{"compound": "orthorhombic TaIr₂WO₈", "space_group": "Cmm2", "system": "constrained to the TaNb₂WO₈ lattice", "method": "DFT (LDA)", "remark": "doubtful", "density of states within about 0.4 eV of the Fermi level [states/eV per atom]": 0.337}
{"compound": "tetragonal HfMoN₂", "space_group": "P4/mmm", "method": "DFT (PBEsol)", "density of states within about 0.4 eV of the Fermi level [states/eV per atom]": 0.562}
{"compound": "monoclinic Hf₃WGe₃Si₅", "space_group": "P2", "system": "constrained to the Ti₃WGe₃Si₅ lattice", "method": "DFT (r2SCAN)", "density of states within about 0.4 eV of the Fermi level [states/eV per atom]": 0.224}
{"compound": "trigonal GaAlNAs", "space_group": "P3m1", "system": "(0001)-plane biaxial strain: -2%", "method": "DFT (PBE)", "density of states within about 0.4 eV of the Fermi level [states/eV per atom]": 0.131, "energy relative to the unstrained cell [meV/atom]": 7.571, "mean in-plane stress, positive in tension [GPa]": -3.657}
{"compound": "cubic MnFeTi₄O₈", "space_group": "F-43m", "system": "(001)-plane biaxial strain: +2%", "method": "PBE+U", "remark": "doubtful: the cells may be in different spin or electronic states, so their differences needn't come from the stated change", "density of states within about 0.4 eV of the Fermi level [states/eV per atom]": 0.524, "spin polarisation near the Fermi level [%]": -25.21, "largest spin moment on one atom [μB]": 4.422}
{"compound": "monoclinic Si₈GeCSn₆", "space_group": "Cm", "system": "ε_[001] = +1.6%, uniaxial", "method": "DFT (PBE)", "density of states within about 0.4 eV of the Fermi level [states/eV per atom]": 0.210, "energy relative to the unstrained cell [meV/atom]": 0.966, "uniaxial stress, positive in tension [GPa]": 0.890}
{"compound": "tetragonal chromium mononitride (CrN)", "space_group": "I4/mmm", "experiment": "CrN (Fm-3m): Young's modulus = 400 GPa (298 K), Poisson's ratio = 0.22 (film); CrN (orthorhombic antiferromagnetic, Pnma): ordered moment = 2.36 μB (for Cr, neutron diffraction)", "method": "DFT (r2SCAN)", "density of states within about 0.4 eV of the Fermi level [states/eV per atom]": 0.121, "shear modulus (Hill average) [GPa]": 192.7, "Young's modulus (Hill average) [GPa]": 467.1, "largest spin moment on one atom [μB]": 2.307, "Poisson's ratio (Hill average)": 0.212, "longitudinal speed of sound in a polycrystal [km/s]": 9.278}
{"compound": "orthorhombic La₃Ni₄Si₄", "space_group": "Immm", "system": "(001)-plane biaxial strain: -0.5%", "method": "DFT (PBEsol)", "density of states within about 0.4 eV of the Fermi level [states/eV per atom]": 0.795, "energy relative to the unstrained cell [meV/atom]": 0.508, "mean in-plane stress, positive in tension [GPa]": -0.743}
{"compound": "CoGe2", "space_group": "Cmce", "method": "DFT (PBE)", "density of states within about 0.4 eV of the Fermi level [states/eV per atom]": 0.404}
{"compound": "trigonal MoPtS₄", "space_group": "P-3m1", "method": "GFN1-xTB (tight binding)", "density of states within about 0.4 eV of the Fermi level [states/eV per atom]": 0.391}
{"compound": "monoclinic AgIn", "space_group": "C2/m", "method": "DFT (PBEsol)", "density of states within about 0.4 eV of the Fermi level [states/eV per atom]": 0.349}
{"compound": "Nb7Co6", "space_group": "R-3m", "system": "+0.5% uniaxial strain along [0001]", "method": "DFT (PBE)", "density of states within about 0.4 eV of the Fermi level [states/eV per atom]": 1.066}
{"compound": "monoclinic ordered Si₀.₅Ge₀.₂₅Sn₀.₂₅", "space_group": "Cm", "system": "(001)-plane biaxial strain: -1%", "method": "DFT (PBEsol)", "density of states within about 0.4 eV of the Fermi level [states/eV per atom]": 0.099, "energy relative to the unstrained cell [meV/atom]": 2.657, "mean in-plane stress, positive in tension [GPa]": -1.691}
{"compound": "HfTi2TaSi8", "space_group": "Pm", "system": "at 6 GPa", "method": "DFT (PBEsol)", "density of states within about 0.4 eV of the Fermi level [states/eV per atom]": 0.346}
{"compound": "monoclinic Ir₂Al₉", "space_group": "P2₁/c", "system": "-3.6% axial strain along [001] at fixed cross-section", "method": "DFT (LDA)", "density of states within about 0.4 eV of the Fermi level [states/eV per atom]": 0.214}
{"compound": "monoclinic ordered W₀.₅Mo₀.₅O₂", "space_group": "P2₁/c", "system": "constrained to the WTiO₄ lattice", "method": "DFT (PBE)", "density of states within about 0.4 eV of the Fermi level [states/eV per atom]": 0.465}
{"compound": "monoclinic Ag₂CuAl", "space_group": "Cm", "system": "Cm ordering, 50% unlike pairs", "method": "DFT (PBEsol)", "density of states within about 0.4 eV of the Fermi level [states/eV per atom]": 0.258}
{"compound": "Nb2MoRu9", "space_group": "P4/mmm", "method": "DFT (PBE)", "density of states within about 0.4 eV of the Fermi level [states/eV per atom]": 1.063}
{"compound": "trigonal Pt₅SSe₅Te₄", "space_group": "P3m1", "method": "r2SCAN+rVV10", "remark": "doubtful: the average over energy may be far from the value at the Fermi level itself, and can even change the other way", "density of states within about 0.4 eV of the Fermi level [states/eV per atom]": 0.295}
{"compound": "trigonal Ga₃Al₃N₅P", "space_group": "P3m1", "method": "r2SCAN+D4", "density of states within about 0.4 eV of the Fermi level [states/eV per atom]": 0.034}
{"compound": "orthorhombic MnNi", "space_group": "Amm2", "system": "+3% axial strain along [010] at fixed cross-section", "method": "DFT (PBEsol)", "remark": "doubtful: the average over energy may be far from the value at the Fermi level itself, and can even change the other way", "density of states within about 0.4 eV of the Fermi level [states/eV per atom]": 1.239}
{"compound": "trigonal Zn₆Sb₃BrCl₂", "space_group": "P31m", "method": "PBE+D4", "density of states within about 0.4 eV of the Fermi level [states/eV per atom]": 0.165}
{"compound": "CaCdNi4O8", "space_group": "F-43m", "method": "DFT (LDA)", "density of states within about 0.4 eV of the Fermi level [states/eV per atom]": 0.594, "spin polarisation near the Fermi level [%]": 56.24, "largest spin moment on one atom [μB]": 0.639}
{"compound": "W4GeSi7", "space_group": "Pm", "system": "+1.6% biaxial strain in the (001) plane, other dimensions held", "method": "DFT (PBEsol)", "density of states within about 0.4 eV of the Fermi level [states/eV per atom]": 0.165}